Computed values

Mg2AsCl (P3m1, No. 156), +1.2% equibiaxial strain in (0001); DFT-PBEsol; relative change in the (0001) interplanar spacing: -0.626 %
K4CuAlF8 (C2/m, No. 12), -2% equibiaxial strain in (001); PET-OMat-S (machine-learned potential); strain-induced change in total energy: 3.319 meV per atom; ⟨σ∥⟩ (tension positive): -1.657 GPa
Mn5Si3-type Zr5Si3; DFT-PBE; volume: 19.3 Å3/atom [experiment: volume = 18.71 Å³/atom (diffraction)]
ordered Sc0.75In0.25N (C2/m, No. 12), ordered, space group C2/m, 46% unlike pairs; LAK; theoretical energy gap: 1.33 eV
Mg2HfSiO6 (R3); MACE-MPA-0 (machine-learned potential); B0: 148 GPa
InGa2N3 (I-4m2), +2% uniaxial strain along [001], other dimensions held; DFT (LDA); hole conductivity effective mass (directional harmonic mean): 0.192 m0
Li4PbSe2I2 (P4/mmm), +2.4% uniaxial strain along [100]; DFT-PBE; volume: 28.6 Å3/atom
TiCl3, sheet; r2SCAN+rVV10; ionisation energy: 5.70 eV
GaAl5N3P3 (Cm, No. 8); DFT-PBEsol; E_form: -0.68 eV atom⁻¹
ordered Cd0.8Hg0.2S (P3m1, No. 156), uniaxial [0001] strain of +1.6%; PET-OMAD-S (machine-learned potential); volume: 25.0 Å3/atom
Nb4Zn3Al6Si3 (Pmm2); PET-OMat-S (machine-learned potential); Hill-averaged shear modulus GH: 84.10 GPa; Hill Young's modulus EH: 207.3 GPa
YB4 (P4/mbm, No. 127); DFT (LDA); volume: 9.8 Å3/atom [experiment: volume = 10.16 Å³/atom (diffraction)]
NaMgF3 (Pnma, No. 62), under uniaxial strain of +4.5% in the [100] direction, other dimensions fixed; DFT-PBE; theoretical Eg (direct): 6.711 eV
Hf2Ta3WC6 (C2, No. 5), uniaxial [100] strain of +2%; SevenNet-l3i5 (machine-learned potential); volume: 11.6 Å3/atom
NaBiF4 (R-3m, No. 166); HSE06@PBE; theoretical Eg (direct): 5.975 eV
CoZnTe2 (R3m, No. 160), uniaxial [1-100] strain of +1.5%; DFT-PBEsol; a-axis length: 4.176 angstrom; c: 20.20 angstrom; mass density: 6.266 g/cm3; mean distance to the closest neighbouring atom: 2.505 angstrom; shortest Te–neighbor distance in the first coordination shell: 2.475 angstrom; distance from Te to its farthest first-shell neighbor: 2.632 angstrom